Computed values

Q: What does SevenNet-0 (machine-learned potential) give for BaGeIr in P4/nmm (-3% equibiaxial strain in (001))?
A: The energy difference ΔE with respect to the unstrained lattice is 9.975 meV per atom and the average of the two in-plane principal stresses (tension taken as positive) is -2.116 GPa.

Task: estimate the rVV10 result for ordered Hf$_{0.5}$Ti$_{0.5}$Te$_2$ in P2/m (P = 3 GPa).
Answer: N(E) within ~0.2 eV of E$_F$ 0.393 states/eV per atom

Q: What does HSE06 give for W$_2$Zr$_3$ in I4/mmm?
A: The theoretical band-gap energy is 0.00 eV.

Task: estimate the r2SCAN result for BaSSeSr in R3m.
Answer: mean atomic volume 32.0 Å3/atom

Q: What does PBEsol give for AsBeK$_2$PRb$_2$ in R3m?
A: The formation energy per atom is -0.36 eV atom⁻¹.

Task: estimate the PBEsol result for OPScZn in R$\bar{3}$m.
Answer: theoretical band-gap energy 0.49 eV

Task: estimate the r2SCAN result for Mg$_2$Os$_2$P in P4/mbm.
Answer: formation energy per atom -0.23 eV atom⁻¹

Q: What does PBEsol give for AlPO4 in P21 (-2.4% biaxial strain in the (001) plane)?
A: The theoretical E$_g$^dir is 5.607 eV.

Q: What does M11 give for In4PAs2Sb in P-4m2?
A: The theoretical band-gap energy is 4.29 eV.

Task: estimate the PBEsol result for CdCu$_2$GeS$_2$Se$_2$ in Fmm2 (-1.2% equibiaxial strain in (001)).
Answer: frequency of the lowest Γ-point optical mode (negative values denote imaginary frequencies) 49.07 1/cm

Q: What does HSE06 give for Cl$_6$InScTl$_2$ in R3 (+3% axial strain in the [1$\bar{1}$00] direction)?
A: The theoretical E$_g$^dir is 3.729 eV.

Task: estimate the PBEsol result for FeLa$_2$MgSe$_6$ in R$\bar{3}$.
Answer: formation energy per atom -1.21 eV atom⁻¹

Q: What does r2SCAN give for Cs2PoCl6 in Fm-3m?
A: The formation energy per atom is -1.63 eV atom⁻¹.

Task: estimate the PBEsol result for Ta2NbMoC3 in R3m.
Answer: K$_0$ 297 GPa

Q: What does PBEsol give for In$_3$Te$_2$ in C2/m?
A: The mean atomic volume is 29.7 Å3/atom.

Task: estimate the HISS result for AsBa$_3$H$_3$Mg$_3$Sb$_2$ in R3.
Answer: θ$_D$^el 274.2 K

Task: estimate the PBEsol+U result for MoO$_6$RbS in P312.
Answer: mean atomic volume 14.6 Å3/atom

Q: What does PBEsol+SOC give for scandium digermanide in Cmcm (+2.4% axial strain in the [001] direction)?
A: The theoretical band-gap energy is 0.00 eV.
Experiment gives unstrained ScGe2 (Cmcm) a band gap of 0 eV (a metal, no gap).

Task: estimate the PBEsol result for wurtzite beryllium monoxide in P6$_3$mc (strained +6.75% in shear between [1$\bar{1}$00] and [11$\bar{2}$0]).
Answer: theoretical E$_g$^dir 7.249 eV
As measured, unstrained BeO (P63mc) has a band gap of 10.6 eV.

Q: What does PBEsol give for CoRu$_3$ in P4/mmm?
A: The theoretical band-gap energy is 0.00 eV.

Task: estimate the r2SCAN result for Mn4CN in Fdd2.
Answer: average distance between C and its 6 nearest neighbours 1.972 Å

Task: estimate the LDA result for Br$_3$Te in Cm (P = 0.5 GPa).
Answer: mean atomic volume 29.9 Å3/atom

Q: What does HSE06 give for chalcopyrite cadmium tin diarsenide (-1.5% equibiaxial strain in (100))?
A: The theoretical band-gap energy is 0.30 eV.
Measurements on unstrained CdSnAs2 (chalcopyrite, I-42d) find a band gap of 0.26 eV.

Task: estimate the PET-OMat-S (machine-learned potential) result for gallium(III) antimonide (-1% equibiaxial strain in (001)).
Answer: frequency of the lowest Γ-point optical mode (negative values denote imaginary frequencies) 213.8 1/cm, isotropic average of the lattice thermal conductivity tensor at 300 K 25.33 W/m-K, lattice thermal conductivity κ$_⊥$ (normal to c) at 300 K 25.18 W/m-K, lattice thermal conductivity parallel to c (300 K) 25.64 W/m-K and lattice thermal conductivity (κ$_{xx}$ + κ$_{yy}$ + κ$_{zz}$)/3 at 300 K with one isotope per element 25.94 W/m-K
When unstrained GaSb (F-43m) is measured, the thermal conductivity is 32 W/(m K) and the thermal conductivity is 40 W/(m K) (300 K). When unstrained GaSb (zincblende, F-43m) is measured, the thermal conductivity is 0.35 W/(cm K) (300 K).